Calculated properties

| crystal | symmetry | system | theory | remark | result | experiment |
|---|---|---|---|---|---|---|
| TaNb3AsP3 | Cm | - | TPSS | - | density of states within about 0.2 eV of the Fermi level 0.136 states/eV per atom | - |
| CO2 | Pnma | started as Pnma | rVV10 | doubtful: two programs disagree under rVV10 | volume 14.0 Å³/atom | CO2 (Pa-3): volume 14.82 Å³/atom (150 K, diffraction) |
| paramontroseite VO2 | - | under uniaxial strain of +2% in the [001] direction | r2SCAN meta-GGA | - | net moment 0.33 μB/atom | - |
| Ta7Pt6 | R-3m | -1.5% uniaxial strain along [11-20], other dimensions held | HSE06 hybrid DFT | - | calculated band gap 0.00 eV | - |
| Sr-Pd-In compound SrPd2In | R-3m, No. 166 | - | DFT (PBEsol) | - | energy of formation -0.61 eV/atom | - |
| Y-Pd-Mg compound YPd2Mg3 | P6/mmm, No. 191 | - | optB86b-vdW | - | density of states within about 0.2 eV of the Fermi level 0.575 states/eV per atom | - |
| L12 ZrIr3 | Pm-3m | at 2 GPa | DFT (PBEsol) | - | bulk modulus 310 GPa | - |
| W-Co-Cu-Al compound W2CoCuAl4 | R-3m, No. 166 | - | DFT-LDA | - | density of states within about 0.2 eV of the Fermi level 0.708 states/eV per atom | - |
| Zr3B2 (zirconium boride) | P4/mbm, No. 127 | - | OFR2 | - | energy of formation -0.49 eV/atom | - |
| In5GaP3Sb3 | P3m1, No. 156 | - | r²SCAN+D3(BJ) | doubtful: it includes the strain energy of another functional's geometry | energy of formation -0.21 eV/atom | - |
| BaSrFeSbO6 | F-43m, No. 216 | - | r2SCAN meta-GGA | - | volume 12.9 Å³/atom | - |
| SiSb4Te7 | P-3m1, No. 164 | - | r²SCAN+rVV10 | - | lattice constant a 4.252 Å; lattice constant c 24.11 Å; density 6.194 g/cm³; mean distance to the nearest neighbour 2.993 Å | - |